Simulation summary

cubic CaP6 in Pm-3m by DFT-LDA (remark: doubtful: it includes the strain energy of another functional's geometry) -> enthalpy of formation 0.63 eV/atom
trigonal Al2GaN3 in P3m1 by PET-OMAD-S+D3(BJ) (machine-learned potential) -> enthalpy of formation -1.25 eV/atom
orthorhombic N2VW in Imm2 by r2SCAN meta-GGA -> enthalpy of formation -0.86 eV/atom
cubic Au2Mg in Fd-3m by PW91 -> enthalpy of formation -0.33 eV/atom
orthorhombic GeMoSiW in Pmm2 by r²SCAN+SOC -> enthalpy of formation 0.00 eV/atom
HfTiSi2 in P4/mmm by DFT-LDA -> enthalpy of formation -0.51 eV/atom
tetragonal Al2Ru3Ti in P4/mmm by r²SCAN+SOC -> enthalpy of formation -0.79 eV/atom
NiCoSi2 in P4/mmm by DFT (PBE) -> enthalpy of formation -0.35 eV/atom
cubic AlCuMoW in F-43m by DFT-LDA -> enthalpy of formation 0.17 eV/atom
AlCV2 MAX phase in P6_3/mmc by DFT (PBEsol) -> enthalpy of formation -0.58 eV/atom; vs observed: formation enthalpy = -0.488 eV per atom (give or take 0.037, at 298 K, from a reaction's equilibrium temperature)
beta-brass (CuZn) in Pm-3m by PET-OMat-S (machine-learned potential) -> enthalpy of formation -0.09 eV/atom; vs observed: formation enthalpy = -23.45 kJ/mol (β′, 298 K)
tetragonal ordered Ta0.5Nb0.5 in P4/nmm by PET-OMAD-S (machine-learned potential) -> enthalpy of formation 0.00 eV/atom
trigonal CN2VZr2 in P-3m1 by DFT (PBEsol) (remark: doubtful) -> enthalpy of formation -1.28 eV/atom
orthorhombic ordered Ta0.75Nb0.25C in Cmmm by SevenNet-l3i5 (machine-learned potential) -> enthalpy of formation -0.60 eV/atom
tetragonal Ge2LaPd2 in I4/mmm by PET-OMAD-S (machine-learned potential) -> enthalpy of formation -0.89 eV/atom
tetragonal CHfOZr in P4/mmm by r2SCAN meta-GGA -> enthalpy of formation -1.81 eV/atom